* β-GaSe [P63/mmc]: r²SCAN+rVV10 (remark: without LO-TO splitting) highest phonon wavenumber at q = 0 (without LO–TO splitting) 310 1/cm; vs experiment: highest zone-centre phonon 306.4 cm⁻¹ (hexagonal layered (beta), single crystal, Raman scattering)
* BaTlPb [P3m1]: DFT (PBEsol) E_form -0.45 eV atom⁻¹
* L12 Pd₃Sc: DFT (r2SCAN) density 9.64 g/cm³, ΔE vs. competing phases -56 meV per atom, atomisation energy per atom 4.95 eV atom⁻¹, total density of states (TDOS) at EF 0.59 per eV per atom
* TiTe [P6₃/mmc]: r²SCAN+rVV10 highest magnetic moment on any atom 1.27 μB, μ_0M_s 0.00 T, abs(P(EF)) 0.0 %, energy of the lowest non-ferromagnetic order relative to the ferromagnetic state -91 meV per magnetic atom